Computed values

compound	symmetry	case	experiment	theory	volume [Å³/atom]
Cs12PbHg11Sb12Se36	Cm	-	-	HSE06	35.0
CsAuGeSe3	C2/m	-	-	HSEsol	32.3
Ti12Ga8N3F	R32	non-spin-polarized	-	r²SCAN	13.5
IrCuB	Fdd2	-	volume 11.74 Å³/atom (diffraction)	r²SCAN	11.7